First-principles data

rVV10 predicts that a sheet of W2MoS6 (-1% biaxial strain in its plane) has an EA of 3.96 eV. GGA-PBEsol predicts that Sn2Ge3Si3 in #8 has an E_form of 0.07 eV atom⁻¹. GGA-PBE predicts that CuMn2BiTe4 in #8 (biaxial ε∥ = +3%, (010) plane) has a cell length a of 15.55 Å, a unit-cell edge length b of 4.374 Å, a c-axis lattice parameter of 8.051 Å, a mass per unit volume of 5.482 g/cc, an average nearest-neighbor distance of 2.735 Å and a shortest center-to-vertex distance in the Bi coordination polyhedron of 3.028 Å. GGA-PBEsol predicts that Ga3AlIn2N6 in #157 (remark: without LO-TO splitting) has an ω_max(Γ) of 722 cm⁻¹. GGA-PBEsol predicts that half-Heusler YbPdBi has a density of states within about 0.2 eV of the Fermi energy of 2.206 states/eV per atom and an average vF of 1.178 10⁵ m/s. GGA-PBEsol predicts that Ca4Bi2O in #139 has a min. optical phonon freq. at Γ (imag. as negative) of 59.82 cm⁻¹. PET-MAD-S 1.6 (machine-learned potential) gives WNb2CN2 in #5 a G_Hill of 196.9 GPa, a Hill Young's modulus EH of 475.3 GPa, an isotropic Poisson ratio (VRH) of 0.207, a vL (polycrystal) of 7.120 km s⁻¹, an isotropic aggregate VS of 4.329 km s⁻¹ and a ΘD (elastic) of 644.4 K. LAK gives ScInN2 in #65 a calculated smallest direct gap of 1.881 eV. WC predicts that rock-salt ZrN in Fm-3m (+2.4% biaxial strain in the (001) plane, other dimensions held) has a min. optical phonon freq. at Γ (imag. as negative) of 421.8 cm⁻¹. HSE06@PBE gives zircon (ZrSiO4) (biaxial ε∥ = -1.5%, (100) plane) a calculated bandgap energy of 6.85 eV. As measured, unstrained ZrSiO4 (body-centred tetragonal, I41/amd) has a band gap of 6.5 eV (approximate). GGA-PBE gives GaAlN2 in #156 a min. optical phonon freq. at Γ (imag. as negative) of 182.0 cm⁻¹, an average high-frequency dielectric constant of 5.189, a zero-frequency electronic refractive index (directional average) of 2.278 and a Δn (ne − no) of 0.037. Measurements on Al0.5Ga0.5N (alloy, P63mc) find an electronic permittivity of 4.4 (film, in the basal plane, infrared ellipsometry). PET-OMat-S (machine-learned potential) gives CsCl-type SiRu in #221 a B0 of 249 GPa.